[WC] LiNbO2 (P6_3/mmc, No. 194), -0.5% (0001) biaxial strain: energy difference ΔE with respect to the unstrained lattice = 0.779 meV atom⁻¹, average of the two in-plane principal stresses (tension taken as positive) = -2.653 GPa
[GGA-PBE] Zr3CN (R-3), +1.6% uniaxial strain along [0001]: calculated electronic band gap = 0.00 eV
[WC] RhCo2 (P-6m2): calculated electronic band gap = 0.00 eV
[DFT-LDA] NaCaSb (P4/nmm, No. 129): reciprocal of the direction-averaged inverse hole effective mass = 1.796 m_e
[HSE06 hybrid DFT] BaSnTi2O6 (I4mm, No. 107): calculated smallest valence-to-conduction band gap at the same k-point = 3.818 eV
[GGA-PBE] BaNa2S2 (P-3m1, No. 164): E_form = -1.49 eV per atom
[GGA-PBEsol] AgHP2O6 (R32, No. 155): E_form = -0.89 eV per atom
[GGA-PBE] Ni5Au2 (C2/m, No. 12): d_min(Ni–first shell) = 2.565 Å, longest Ni bond length in the first coordination shell = 2.760 Å
[WC] Cs2AgYCl6 (Fm-3m, No. 225): reciprocal of the direction-averaged inverse hole effective mass = 0.809 m_e
[GGA-PBEsol] GeSi2O6 (C2, No. 5): volumetric mass density = 3.196 g/cm³, mean distance to the closest neighbouring atom = 1.635 Å, a = 8.646 Å, unit-cell edge length b = 4.915 Å, lattice parameter c = 5.497 Å, conventional-cell β = 90.64 °
[GFN1-xTB (tight binding)] SiC7 (P-43m), +2.4% biaxial strain in the (001) plane, other dimensions held (remark: without LO-TO splitting): maximum zone-center phonon frequency (no LO-TO splitting) = 1165 cm⁻¹
[r2SCAN meta-GGA] InGa2AlSb4 (Pm): electron effective mass m* = 0.04 m_e
[GGA-PBE] WS2, atomically thin sheet: conduction band minimum below the vacuum level = 3.91 eV
[PET-OMAD-S (machine-learned potential)] SiIn (I-4m2, No. 119): cell volume per atom = 20.7 Å^3/atom
[PET-MAD-S 1.6 (machine-learned potential)] Y5Al2N7 (R-3m, No. 166) (remark: without LO-TO splitting): maximum zone-center phonon frequency (no LO-TO splitting) = 652 cm⁻¹
[rev-vdW-DF2] PbGeSSe (Pm, No. 6), +1.2% (001) biaxial strain: a = 4.436 Å, unit-cell edge length b = 4.089 Å, lattice parameter c = 11.29 Å, volumetric mass density = 6.337 g/cm³, mean distance to the closest neighbouring atom = 2.645 Å, d_min(Se–first shell) = 2.604 Å
[GGA-PBEsol] ZrCuAl2 (P4/nmm, No. 129): C33 = 162.4 GPa, C44 = 59.07 GPa, VRH Poisson's ratio = 0.257, polycrystalline P-wave velocity = 6.042 km s⁻¹, speed of sound (shear waves, polycrystal) = 3.456 km s⁻¹, Debye temperature (elastic) = 450.6 K
[PET-MAD-S 1.6 (machine-learned potential)] ordered Sc0.25Al0.75N (Cm, No. 8): cell volume per atom = 11.4 Å^3/atom
[GGA-PBE] GeSe, atomically thin sheet, biaxial strain ε∥ = -1.5%: calculated smallest valence-to-conduction band gap at the same k-point = 1.105 eV
[MACE-MPA-0 (machine-learned potential)] SrHfNi4Si4 (C2/m), +3% biaxial strain in the (010) plane: cell volume per atom = 15.5 Å^3/atom
[r2SCAN+D3(BJ)] ZnSn3O4 (I4mm, No. 107) (remark: doubtful: the cell is unstable against strain in DFT): C11 = 187.7 GPa, C12 = 0.77 GPa, C13 = 7.13 GPa, C33 = 37.34 GPa, C44 = 5.38 GPa
[GGA-PBE] TaNbO5 (Pm, No. 6), +1.6% biaxial (001) strain at constant perpendicular cell length: calculated electronic band gap = 1.45 eV
[GGA-PBE] CuGaSiO4 (Cc, No. 9), -1% (001) biaxial strain: calculated smallest valence-to-conduction band gap at the same k-point = 1.045 eV
[optB88-vdW] HfZr2SiO8 (I-42m, No. 121), using the HfZr2TiO8 cell parameters: calculated electronic band gap = 3.89 eV
[HSE06@PBE] In2PBr (P-6m2): calculated smallest valence-to-conduction band gap at the same k-point = 1.046 eV
[GGA-PBE] Sr2ZrRuO6 (I4/m), +1% uniaxial strain along [100]: cell volume per atom = 13.3 Å^3/atom
[GGA-PBE] zinc-blende BP (F-43m): calculated smallest valence-to-conduction band gap at the same k-point = 3.401 eV [observed: BP (F-43m): smallest direct gap 4.25 eV (film, photo- and electroreflectance)]
[GW (G0W0@PBE)] ordered Hf0.5Zr0.5O2 (Cmmm, No. 65): calculated smallest valence-to-conduction band gap at the same k-point = 5.167 eV
[r2SCAN meta-GGA] CsLiCrO4 (F-43m): cell volume per atom = 19.1 Å^3/atom
[MACE-MPA-0 (machine-learned potential)] ScFe5 (P6/mmm, No. 191) (remark: without LO-TO splitting): maximum zone-center phonon frequency (no LO-TO splitting) = 264 cm⁻¹
[GGA-PBEsol] Sc3YIn2B3N9 (P31m): volumetric mass density = 5.101 g/cm³, mean distance to the closest neighbouring atom = 1.822 Å, a = 5.494 Å, lattice parameter c = 7.621 Å, ⟨dNN⟩ (B site, 6-fold coordination) = 2.174 Å
[TPSS] IrRhCo2 (Cm), +2% uniaxial strain along [010], other dimensions held: calculated electronic band gap = 0.00 eV